Computed values

Calculations on xenotime-type scandium orthophosphate ((001)-plane biaxial strain: -1%) with PBEsol yield a calculated electronic band gap of 4.7 eV. Experimentally, unstrained ScPO4 (I41/amd) has a band gap of 7.2 eV.
With MACE-MPA-0 (machine-learned potential), we obtain for W2PtNi [C2/m] (remark: without LO-TO splitting) a top zone-centre optical mode of 164 cm-1.
Calculations on LaSc2In2N5 [R3m, rhombohedral] with PBE yield a ΔHf of -0.8 eV/atom.
Calculations on Ba2SrTi3O9 [P4/mmm, tetragonal] with MACE-MPA-0 (machine-learned potential) yield a ΔHf of -3.2 eV/atom.
Calculations on CsRbFe4As4 [Cmmm] (-2.4% biaxial strain in the (100) plane) with PBE yield a density of states at the Fermi level of 0.821 states/eV per atom, a spin polarisation in the vicinity of the Fermi level of -69.14 %, a highest spin magnetic moment among all atomic sites of 0.941 μ_B, an energy difference ΔE with respect to the unstrained lattice of 7.924 meV/atom and an average in-plane stress (tensile positive) of -2.586 GPa.
With PBEsol, we obtain for thortveitite-type magnesium pyroarsenate [C2/m, monoclinic] a ρ_calc of 3.944 g/cc, a mean nearest-neighbour distance of 1.766 Å, a unit-cell parameter a of 6.477 Å, a lattice parameter b of 8.612 Å, a lattice constant c of 4.801 Å and a conventional unit-cell parameter β of 102.5 °. Experiment gives Mg2As2O7 (C2/m) a density of 4.004 g/cm³ (thortveitite type, X-ray density) and a = 6.567, b = 8.524, c = 4.739 Å (X-ray diffraction, on the paper's own axes).
Calculations on CuAu-ordered AlInAs2 [P-4m2, tetragonal] ((001)-plane biaxial strain: +2.4%) with PBEsol yield a unit-cell parameter a of 4.258 Å, a lattice constant c of 5.715 Å, a ρ_calc of 4.674 g/cc, a mean nearest-neighbour distance of 2.532 Å, a shortest bond length from As to its first coordination sphere of 2.497 Å and a longest As–neighbour distance in the first coordination sphere of 2.635 Å.
With PBE, we obtain for hexagonal gallium(III) nitride (remark: without LO-TO splitting) a top zone-centre optical mode of 655 cm-1. When GaN (P63mc) is measured, the highest zone-centre phonon is 692 cm⁻¹ (300 K, inelastic x-ray scattering).
With r2SCAN+D3(BJ), we obtain for sodium bismuth sulfide [R-3m, rhombohedral] ((0001)-plane biaxial strain: +1.6%) a volume per atom of 24 Å3/atom.
Calculations on hcp Mg [P63/mmc] (at 2 GPa) with PBE yield a calculated electronic band gap of 0.0 eV. When Mg (P63/mmc) at ambient pressure is measured, the band gap is 0 eV (a metal, no gap).
Calculations on PdAg3 [I4/mmm, tetragonal] ([001] axis strained uniaxially by +1.5%) with r2SCAN yield a N(E) within ~0.2 eV of EF of 0.273 states/eV per atom and a mean magnitude of the group velocity on the Fermi surface of 10.78 10⁵ m/s.
With PBEsol, we obtain for α-gallium orthoarsenate ([11-20] axis strained uniaxially by -0.8%) a calculated Eg^dir of 3.237 eV.
Calculations on a sheet of PtSSe with r2SCAN yield a calculated electronic band gap of 1.8 eV.
With PBE+D4, we obtain for InAlSb2 [P-4m2, tetragonal] a lowest zone-center optical phonon frequency (negative if imaginary) of 44.50 cm-1.
With SCAN, we obtain for KBiNb2O6 [P4/mmm, tetragonal] (at 10 GPa) a N(E) within ~0.2 eV of EF of 0.397 states/eV per atom.
With PBE, we obtain for Pt6GaPb [P4/mmm, tetragonal] ((100)-plane biaxial strain: +1%) a N(E) within ~0.2 eV of EF of 0.535 states/eV per atom, an energy difference ΔE with respect to the unstrained lattice of 1.782 meV/atom and an average in-plane stress (tensile positive) of 1.656 GPa.